the lithium titanium oxide LiTiO<sub>2</sub> (space group I4<sub>1</sub>/a) was studied in r2SCAN+U, where its energy of formation equals -2.84 eV/atom. PbMnSi2O6 (space group C2) was studied in r2SCAN+U, where its energy of formation equals -2.49 eV/atom. HLiO (space group Ama2) was studied in r2SCAN+rVV10, where its energy of formation equals -1.67 eV/atom. As measured, HLiO (tetragonal, P4/nmm) has a formation enthalpy of -484.9 kJ/mol (298 K). Within DFT (r2SCAN), Mg<sub>2</sub>P<sub>2</sub>O<sub>7</sub>·3H<sub>2</sub>O (space group P1) is found to have an energy of formation of -1.96 eV/atom. NaB2F7 (space group P21/m) was studied in DFT-PBE, where its energy of formation equals -2.90 eV/atom. Ta3W2Ni2Os (space group P4mm) was studied in DFT-PBE, where its energy of formation equals -0.24 eV/atom. Within DFT (r2SCAN), Hf4N3 (space group R-3m) is found to have an energy of formation of -1.69 eV/atom. Within DFT (r2SCAN), InTaSe2 (space group P-6m2) is found to have an energy of formation of -0.75 eV/atom. Within PBE+U, Co1 Mo1 O6 Sr2 (space group C2/m) is found to have an energy of formation of -2.42 eV/atom. Measurements on Co1 Mo1 O6 Sr2 (I4/m) find a formation enthalpy of -2423 kJ/mol (powder, 298.15 K, drop solution calorimetry). Within DFT-PBE, ilmenite-type CaO<sub>3</sub>Pb is found to have an energy of formation of -1.76 eV/atom. the sodium iron oxide Na<sub>2</sub>Fe<sub>5</sub>O<sub>9</sub> (space group P-3m1) was studied in DFT (r2SCAN), where its energy of formation equals -1.62 eV/atom. Within DFT (r2SCAN), the barium strontium uranium oxide Ba<sub>2</sub>SrUO<sub>6</sub> (space group R-3) is found to have an energy of formation of -3.34 eV/atom. As measured, Ba2SrUO6 (perovskite type) has a formation enthalpy of -3257.3 kJ/mol (298.15 K, solution calorimetry). Within r2SCAN+U, the iron oxide FeO (space group P2) is found to have an energy of formation of -1.42 eV/atom. Measurements on FeO (Fm-3m) find a formation enthalpy of -266.52 kJ/mol (298 K). (NH<sub>4</sub>)<sub>2</sub>B<sub>4</sub>O<sub>7</sub>·H<sub>2</sub>O (space group Cc) was studied in r2SCAN+rVV10, where its energy of formation equals -1.49 eV/atom. the Ti-Pb-Bi compound Ti<sub>4</sub>PbBi (space group I4mm) was studied in DFT (r2SCAN), where its energy of formation equals -0.16 eV/atom. Within r2SCAN+rVV10, BaRhBi (space group P213) is found to have an energy of formation of -0.64 eV/atom. Ba<sub>2</sub>F<sub>2</sub>O<sub>2</sub>Pd (space group I4/mmm) was studied in DFT (r2SCAN), where its energy of formation equals -2.77 eV/atom. the lithium strontium copper phosphide Li<sub>2</sub>SrCu<sub>2</sub>P<sub>2</sub> (space group P6<sub>3</sub>/mmc) was studied in hybrid DFT (HSE06), where its energy of formation equals -0.77 eV/atom. Within hybrid DFT (HSE06), the sodium magnesium phosphide NaMgP (space group P6<sub>3</sub>/mmc) is found to have an energy of formation of -0.57 eV/atom. Within DFT (r2SCAN), the barium copper oxide Ba<sub>2</sub>CuO<sub>4</sub> (space group I4/mmm) is found to have an energy of formation of -1.93 eV/atom. BeGeN2 (space group Pna21) was studied in DFT (r2SCAN), where its energy of formation equals -0.76 eV/atom. Within DFT-PBE, the nickel manganese oxide Ni<sub>2</sub>Mn<sub>3</sub>O<sub>8</sub> (space group P-1) is found to have an energy of formation of -1.40 eV/atom. Within DFT (r2SCAN), the potassium yttrium selenide KYSe<sub>2</sub> (space group P6<sub>3</sub>/mmc) is found to have an energy of formation of -2.05 eV/atom. MgS<sub>3</sub>SeY<sub>2</sub> (space group Cmcm) was studied in DFT (r2SCAN), where its energy of formation equals -2.06 eV/atom. the beryllium chromium oxide BeCr<sub>2</sub>O<sub>7</sub> (space group I-4) was studied in r2SCAN+U, where its energy of formation equals -1.78 eV/atom. the rubidium lithium copper chloride Rb<sub>2</sub>LiCuCl<sub>6</sub> (space group Fm-3m) was studied in r2SCAN+rVV10, where its energy of formation equals -1.62 eV/atom. Within rev-vdW-DF2, the thallium lanthanum bromide Tl<sub>2</sub>LaBr<sub>5</sub> (space group Pnma) is found to have an energy of formation of -1.49 eV/atom. MgCoCr4O8 (space group F-43m) was studied in r2SCAN+U, where its energy of formation equals -2.38 eV/atom. Within r2SCAN+U+rVV10, CoIK<sub>3</sub>O<sub>3</sub> (space group P6<sub>3</sub>/m) is found to have an energy of formation of -1.46 eV/atom. monoclinic Ag<sub>2</sub>S was studied in DFT-PBEsol, where its energy of formation equals -0.03 eV/atom. As measured, it has a formation enthalpy of -7.6 kcal/mol (β, acanthite). Within r2SCAN+rVV10, KS<sub>5</sub>SiTa (space group P-1) is found to have an energy of formation of -1.06 eV/atom. Within r2SCAN+U, the lithium nickel chromium oxide Li<sub>3</sub>NiCr<sub>2</sub>O<sub>6</sub> (space group P-1) is found to have an energy of formation of -2.12 eV/atom.